Computed values

CuIn5 (P4/mmm), -4.5% biaxial strain in the (100) plane
functional: DFT-LDA
remark: doubtful
energy difference ΔE with respect to the unstrained lattice: 17.00 meV/atom

CrPt6Cu (No. 123), P4/mmm order with 33% unlike pairs
functional: DFT (PBEsol)
atomic volume: 14.2 Å^3/atom

CaAgTeF (P4/nmm), +1% uniaxial strain along [001]
functional: DD-r2SCANH
computed min. direct gap: 2.531 eV

ErLa2O4Cl (No. 123)
functional: r2SCAN meta-GGA
remark: not the ground state; doubtful: the run may have ended in a false, metastable or unconverged electronic or spin state
average DOS within approximately ±0.2 eV of the Fermi level: 0.686 states/eV per atom
spin polarization near E_F: -100 %

ordered Si0.2Ge0.8 (No. 166)
functional: HSE06 hybrid DFT
computed min. direct gap: 0.956 eV
measured: Si0.2Ge0.8 (hexagonal (lonsdaleite, 2H) random alloy, P63/mmc): band gap 0.57 eV (nanostructure, 4 K, photoluminescence)

SrPbHf2O6 (No. 51), Pmma order with 67% unlike pairs
functional: r2SCAN meta-GGA
remark: doubtful: two programs disagree under PBEsol
electron effective mass m*: 1.01 mₑ

Sr3Ga3Ge2NbO14 (No. 150)
functional: r2SCAN meta-GGA
computed bandgap energy: 4.00 eV

C13H17Br2N5O2Pt (No. 2)
functional: DFT-LDA
remark: doubtful: it includes the strain energy of another functional's geometry
E_f: -0.30 eV/atom

Nb3Mn5Co3Zn (No. 156)
functional: DFT (PBEsol)
K_0: 245 GPa

Ca2In (No. 189)
functional: HSE06 hybrid DFT
atomic volume: 33.5 Å^3/atom
measured: Ca2In (Pnma): volume 32.53 Å³/atom (diffraction)

Mg3CdWO6 (No. 160)
functional: DFT (PBEsol)
average DOS within approximately ±0.4 eV of the Fermi level: 0.414 states/eV per atom

ScHfNO2 (No. 24), +2% biaxial strain in the (001) plane, other dimensions held
functional: HSE06 hybrid DFT
mean nearest-neighbour (NN) spacing: 2.098 Å
d_min(Hf–first shell): 2.061 Å
longest Hf–neighbour distance in the first coordination sphere: 2.205 Å

Mg3Y3PtCu2 (P-62m), at 2 GPa
functional: HSE06 hybrid DFT
computed bandgap energy: 0.00 eV

Y2IrPd3 (R-3m)
functional: DFT (PBEsol)
atomic volume: 17.9 Å^3/atom

K2Ge2Se5 (P21/c)
functional: r2SCAN+rVV10
electron effective mass m*: 0.45 mₑ

Co3Ni3Pt2 (R3m)
functional: DFT (PBEsol)
average DOS within approximately ±0.2 eV of the Fermi level: 1.515 states/eV per atom
spin polarization near E_F: -71.33 %
largest local magnetic moment (spin contribution): 1.874 μB